Computed values

Formula	Space group	Case	experiment	Method	Remark	Result
non-crystalline TeO2	-	C at an interstitial site (C(i))	-	DFT-HSE06	this method missed its lab check; a learned potential made the glass; only 3 of 6 sites gave a value	σ of the vertical level E − EV over sites, q = +3 → +2 0.10 eV
PdAuF5	C2/c, No. 15	-	-	DFT-r2SCAN	-	Au-site Vzz -10.8 ×10²¹ V/m²; EFG asymmetry parameter η at the Au site 0.83; Au quadrupolar coupling constant CQ (absolute value) 143 MHz; Au NQR frequency ν_NQR (highest line) 79.3 MHz
ZrCr2Al4	I4/mmm, No. 139	-	-	r²SCAN + spin-orbit coupling	-	magnetic anisotropy constant K -0.30 MJ/m³; magnetic anisotropy energy (MAE) -0.11 meV per magnetic atom
orthorhombic PbCl2(100)/tetragonal Ba2SnO4(001) junction	-	-	-	r²SCAN+rVV10 with HSE06 band edges	this method missed its lab check	CBM of PbCl2 relative to Ba2SnO4 -0.76 eV
B-tantalum pentoxide	-	substitutional vanadium on the Ta site	-	DFT-HSE06	-	(+4/+2) defect level above the top of the valence band 0.57 eV; (+4/+2) defect level below the bottom of the conduction band 4.13 eV; (+2/0) defect level above the top of the valence band 1.08 eV; (+2/0) defect level below the bottom of the conduction band 3.62 eV; acceptor ionization energy (0/-1) 2.23 eV; (0/-1) defect level below the bottom of the conduction band 2.47 eV
Mg2FeIrGe2	Ibam, No. 72	Ir-193 Mossbauer data	-	DFT-r2SCAN	-	quadrupole splitting ΔEQ of Ir 0.93 mm/s; Ir-site Vzz 5.99 ×10²¹ V/m²; EFG asymmetry parameter η at the Ir site 0.25
MgB9N	R-3m, No. 166	substitutional Si on the N site (SiN)	-	DFT-HSE06	-	(+1/0) defect level above the top of the valence band 1.04 eV; donor ionization energy (+1/0) 1.33 eV; acceptor ionization energy (0/-1) 2.00 eV; (0/-1) defect level below the bottom of the conduction band 0.37 eV
ordered Mg0.5Cd0.5Se	R3m, No. 160	Cd interstitial (Cd(i))	-	r²SCAN+rVV10 with HSE06 band edges	further charges may be stable	(+2/+1) defect level above the top of the valence band 2.17 eV; (+2/+1) defect level below the bottom of the conduction band 0.14 eV; (+1/0) defect level above the top of the valence band 2.25 eV; donor ionization energy (+1/0) 0.06 eV
Sr3FeN3	Cmcm, No. 63	-	-	DFT-r2SCAN	-	one-dimensional rms displacement of Sr atoms at 0 K 0.041 angstrom; one-dimensional rms displacement of Fe atoms at 0 K 0.040 angstrom; one-dimensional rms displacement of N atoms at 0 K 0.063 angstrom
Ba3CdPu2O9	P-3m1, No. 164	-	-	DFT-r2SCAN	-	hull distance 12 meV per atom
amorphous InGaZnO4	-	Cu on Ga's site, mean over sites	-	DFT-HSE06	this method failed its lab check; a learned potential made the glass	effective correlation energy U for charge state -1 2.28 eV
perovskite lanthanum lutetium oxide	-	-	optical gap = 5.6 eV (at an unstated temperature, on a single crystal)	GW (G₀W₀@r²SCAN)	-	calculated direct band gap 6.92 eV; calculated band gap with SOC 6.68 eV; calculated direct gap Eg,dir with spin-orbit coupling included 6.70 eV